1. zinc-blende MgTe: PET-OMat-S (machine-learned potential) V/N 34.5 Å³/atom [experiment: MgTe (P63mc): volume 32.42 Å³/atom (diffraction)]
2. SnSiO<sub>4</sub> (I4<sub>1</sub>md): GGA-PBEsol V/N 10.0 Å³/atom
3. Nb2Mo3 (I4/mmm): PET-MAD-S 1.6 (machine-learned potential) V/N 16.6 Å³/atom
4. Al<sub>3</sub>GaN<sub>4</sub> (Cm): LDA V/N 10.5 Å³/atom